Computed values

Task: estimate the r2SCAN meta-GGA result for Ca$_3$WO$_6$ [R-3, No. 148].
Answer: lattice thermal conductivity along the a axis at 300 K from the Boltzmann transport equation with r2SCAN 6.73 W/m·K, r2SCAN lattice thermal conductivity κ$_L$ in the b direction at 300 K from the phonon Boltzmann equation 6.73 W/m·K, κ$_L$ along c at 300 K (r2SCAN-BTE) 6.19 W/m·K, phonon mean-free-path at a normalised accumulated thermal conductivity of 0.5 at 300 K (Peierls–Boltzmann equation, r²SCAN) 56.3 nm, isotopically pure average lattice thermal conductivity at 300 K (r2SCAN, BTE) 6.58 W/m·K and Γ$_{4ph}$/Γ$_{total}$ of heat-carrying phonons at 300 K (r2SCAN, BTE) 3.1 %

Q: What does r2SCAN meta-GGA give for TaCo$_4$Ga$_3$ [I4/mmm, No. 139]?
A: The mass density is 10.56 g/cm^3, the E$_{hull}$ (compound itself excluded from the hull) is 15 meV/atom, the atomization energy per atom is 4.69 eV/atom and the N(E$_F$) is 0.27 per eV per atom.

Q: What does Boltzmann equation in r²SCAN, with O's mass set to 4 give for hexagonal La2O2S [P-3m1] (temperature: 300, grain: 20, mass of: O, mass: 4.0)?
A: The κ$_l$,avg (300 K, BTE, r2SCAN, mass of one element modified) is 16.06 W/m·K, the largest principal value of the r2SCAN BTE lattice thermal conductivity tensor at 300 K with the mass of one element artificially altered is 18.12 W/m·K, the lattice thermal conductivity along the least conductive direction at 300 K (BTE, r2SCAN, one element's atomic mass modified) is 11.93 W/m·K, the κ$_L$,max/κ$_L$,min at 300 K (r²SCAN, BTE, mass of one element modified) is 1.52, the mean phonon thermal conductivity of the isotopically pure crystal at 300 K from the Boltzmann transport equation in r2SCAN, with the mass of one element altered is 16.10 W/m·K and the mean relative phonon linewidth at 300 K (BTE, r2SCAN, one element's mass changed) is 0.90 %.

Q: What does HSE06 hybrid DFT give for PbGa$_2$O$_4$ [Ama2, No. 40]?
A: The calculated band gap E$_g$ is 4.73 eV.

Q: What does r²SCAN, from the optical spectrum give for HfNiP [Pnma, No. 62]?
A: The free-carrier plasma frequency ω$_p$ is 2.77 eV.

Task: estimate the r2SCAN meta-GGA result for Rb$_3$Li$_2$Sn$_9$ [Immm, No. 71].
Answer: cell volume per atom 30.5 Å³ per atom

Q: What does rev-vdW-DF2 give for SnSbSe [C2/m, No. 12]?
A: The E$_f$ is -0.12 eV/atom.

Task: estimate the r2SCAN meta-GGA result for Ti$_2$Ge$_3$ [Cmce, No. 64].
Answer: current spin polarization P (majority minus minority) 0.00 %, smallest unscreened plasma frequency for any polarisation direction 1.62 eV, ħω_p (largest principal component) 2.98 eV, ρ × λ 27.1 10⁻¹⁶ Ω m², ρλ along the best axis 18.4 10⁻¹⁶ Ω m² and (ρλ)_max (worst axis) 64.5 10⁻¹⁶ Ω m²

Task: estimate the DFT (PBEsol) result for Ta3AlC [Cmcm].
Answer: bulk modulus B$_0$ 217 GPa

Task: estimate the PBEsol, with the gap widened to HSE06's result for Rb$_3$Au$_3$As$_2$ [R-3m, No. 166].
Answer: ε$_∞$ (scissor-corrected to the HSE06 gap) 7.3 and static permittivity ε$_s$ (HSE06-corrected band gap) 13.7

Q: What does r2SCAN meta-GGA give for TiSn$_3$O$_8$ [Immm, No. 71]?
A: The E$_f$ is -2.21 eV/atom.

Q: What does r2SCAN meta-GGA give for ThNiAg [Cmcm]?
A: The E$_f$ is -0.33 eV/atom.

Q: What does r2SCAN meta-GGA give for the Hf$_2$NbAl (221) surface [Cmcm, No. 63]?
A: The E$_{vac}$ − E$_F$ is 4.22 eV.

Q: What does HSE06 hybrid DFT give for CdGa$_4$Sb$_4$Se [R3m, No. 160]?
A: The calculated direct gap E$_g$^dir is 0.57 eV.

Q: What does r2SCAN meta-GGA give for Sr$_5$Cr$_5$O$_{14}$ [R-3m, No. 166]?
A: The total magnetic moment per atom is 0.00 μ_B/atom.

Q: What does r2SCAN meta-GGA give for the BaAgO$_2$ (100) surface [P4/mmm, No. 123]?
A: The E$_{surf}$ is 0.82 J/m^2.

Q: What does Boltzmann equation in the hybrid HSE06 give for Ba$_2$ZnSe$_3$ [Pnma, No. 62]?
A: The fractional contribution of the wave-like channel to κ$_{ph}$ at T = 300 K (BTE, HSE06 force constants) is 13.27 %, the lattice thermal conductivity anisotropy ratio κ$_{max}$/κ$_{min}$ at 300 K (BTE, HSE06) is 2.04, the min. principal κ$_L$ (300 K, BTE, HSE06) is 0.80 W/m·K, the average fractional linewidth Γ/ω at T = 300 K from the HSE06 phonon BTE is 2.17 % and the directionally averaged HSE06 κ$_L$ at 300 K is 1.09 W/m·K.

Task: estimate the r2SCAN meta-GGA result for inverse spinel MgIn$_2$O$_4$ [Imma, No. 74].
Answer: lattice thermal conductivity along the a axis at 300 K from the Boltzmann transport equation with r2SCAN 19.21 W/m·K, r2SCAN lattice thermal conductivity κ$_L$ in the b direction at 300 K from the phonon Boltzmann equation 21.57 W/m·K, κ$_L$ along c at 300 K (r2SCAN-BTE) 18.14 W/m·K, phonon mean-free-path at a normalised accumulated thermal conductivity of 0.5 at 300 K (Peierls–Boltzmann equation, r²SCAN) 161.3 nm, isotopically pure average lattice thermal conductivity at 300 K (r2SCAN, BTE) 19.73 W/m·K and Γ$_{4ph}$/Γ$_{total}$ of heat-carrying phonons at 300 K (r2SCAN, BTE) 3.4 %

Task: estimate the r2SCAN meta-GGA result for Y$_2$FeCo$_2$ [Cmce, No. 64].
Answer: maximum on-site magnetic moment 2.55 μB, net magnetization 0.00 T, magnitude of the spin polarisation P at the Fermi energy 0.00 % and energy of the lowest non-ferromagnetic order relative to the ferromagnetic state -30 meV per magnetic atom

Q: What does DFT (PBEsol) give for BaPtBi [P-6m2, No. 187]?
A: The shear modulus G is 18 GPa and the Young modulus is 49 GPa.

Q: What does r²SCAN+rVV10, with independent particles give for CaPtP [P6$_3$/mmc, No. 194]?
A: The extinction coefficient κ of the film at a wavelength of 193 nm is 1.51 and the film n at 193 nm is 1.81.

Q: What does Boltzmann equation in the hybrid HSE06 give for NaTlNiF$_6$ [P-31c, No. 163]?
A: The HSE06 coherence fraction κ$_C$/(κ$_P$ + κ$_C$) at 300 K is 18.2 % and the HSE06 average phonon linewidth-to-frequency ratio at 300 K is 4.7 %.

Task: estimate the r2SCAN meta-GGA result for ZnAl$_2$GeN$_4$ [I-42m, No. 121].
Answer: cell volume per atom 10.8 Å³ per atom

Experimentally, CuRh2O4 (I41/amd) has a volume of 10.76 Å³/atom (295 K, diffraction).
Q: What does r2SCAN meta-GGA give for CuRh$_2$O$_4$ [I4$_1$/amd, No. 141]?
A: The cell volume per atom is 10.9 Å³ per atom.

Q: What does HSE06 hybrid DFT give for SrZnAsF [P4/nmm, No. 129]?
A: The N$_v$*K* (electrons, HSE06) is 1.8, the m$_e$* (HSE06, lightest direction) is 0.17 m0, the HSE06 conduction-band effective mass in the heavy-mass direction is 2.11 m0, the minimum vertical separation between the two lowest conduction bands near the CBM (HSE06) is 0.55 eV, the assured electron complexity factor (HSE06) is 1.8 and the assured electron density-of-states effective mass (HSE06) is 0.37 m0.

Q: What does r2SCAN meta-GGA give for the (110) surface of BaAuZn2Ge [I4mm]?
A: The E$_{surf}$ is 0.75 J/m^2.

Task: estimate the r2SCAN meta-GGA result for Li$_4$TiO$_4$ [Cmcm, No. 63].
Answer: lattice thermal conductivity along the a axis at 300 K from the Boltzmann transport equation with r2SCAN 9.70 W/m·K, r2SCAN lattice thermal conductivity κ$_L$ in the b direction at 300 K from the phonon Boltzmann equation 8.31 W/m·K, κ$_L$ along c at 300 K (r2SCAN-BTE) 12.10 W/m·K, phonon mean-free-path at a normalised accumulated thermal conductivity of 0.5 at 300 K (Peierls–Boltzmann equation, r²SCAN) 28.4 nm, isotopically pure average lattice thermal conductivity at 300 K (r2SCAN, BTE) 10.13 W/m·K and Γ$_{4ph}$/Γ$_{total}$ of heat-carrying phonons at 300 K (r2SCAN, BTE) 7.4 %

Q: What does r2SCAN meta-GGA give for TmAgTe2 [P3m1, trigonal] (remark: 4f levels left out)?
A: The calculated band gap E$_g$ is 1.43 eV.

Task: estimate the HSEsol result for Ca$_3$PbSe$_4$ [Pmmm, No. 47].
Answer: static ε$_r$ 19.0

Task: estimate the r²SCAN+U result for Pb$_2$Ti$_4$O$_9$F$_2$ [C2/m, No. 12].
Answer: total magnetic moment per atom 0.00 μ_B/atom

Q: What does r2SCAN meta-GGA give for PdCu$_4$ [Cmmm, No. 65]?
A: The shear modulus G is 56 GPa and the Young modulus is 152 GPa.

Q: What does phonons at Γ and the response to a field (r²SCAN+rVV10) give for Cd$_2$Zn$_2$Te$_3$S [C2, No. 5]?
A: The ε$_s$ (AMSET input) is 10.5 and the polar phonon effective energy ħω_eff is 25 meV.